BiMn₂Sb (#194) by DFT (r2SCAN) → atomic volume 23.5 Å³/atom
MoBr2Cl4 (P-1) by HSEsol → calculated bandgap 1.25 eV
NbTl₃S₄ (#217) by hybrid DFT (HSE06) → calculated smallest valence-to-conduction band separation at the same k-point 3.13 eV, calculated band gap with SOC 2.60 eV [measured: band gap 2.58 eV, optical gap 2.5 eV (optical transmittance edge)]
CrLi₂Sb (#139) by DFT-PBE → largest local moment 3.98 Bohr magnetons, net magnetization 0.00 T, modulus of the electron spin polarization P(E_F) 0.0 %, energy gain of the FM state over the most stable alternative spin configuration -11.6 meV per magnetic atom
LiGeBO₄ (#82) by DFT (r2SCAN) → atomic volume 10.0 Å³/atom [measured: volume 9.99 Å³/atom (diffraction)]
Na2La2O2I5 (C2/m) by hybrid DFT (HSE06) → calculated bandgap 2.66 eV
TlMgLi₂ (#216) by DFT (r2SCAN) → E_form -0.25 eV atom⁻¹
KCuTiSe3 (Cmcm) by hybrid DFT (HSE06) → calculated smallest valence-to-conduction band separation at the same k-point 0.28 eV, density ρ 4.66 g/cm^3
Hg₅Te₃ (#156) by DFT (r2SCAN) → atomic volume 34.5 Å³/atom
LuAlO3 (Imma) by DFT (r2SCAN) → E_form -3.56 eV atom⁻¹
Fe₁₀Zr₁₀Si₁₀H₉ (#81) by DFT (r2SCAN) → atomic volume 12.4 Å³/atom
SrGeO₄H₂ (#9) by r²SCAN+rVV10 → E_form -2.03 eV atom⁻¹
CdCo₄Lu (#216) by DFT (r2SCAN) → largest local moment 1.81 Bohr magnetons, net magnetization 0.85 T, modulus of the electron spin polarization P(E_F) 51 %, energy gain of the FM state over the most stable alternative spin configuration 61 meV per magnetic atom
Ra₂Fr₃SbBr₄ (#164) by hybrid DFT (HSE06) → calculated bandgap 1.22 eV
RuRhLiI₆ (#149), spin polarisation off by r²SCAN+rVV10 → E_form -0.42 eV atom⁻¹
HgF4 (Cmce) by DFT (r2SCAN) → atomic volume 15.3 Å³/atom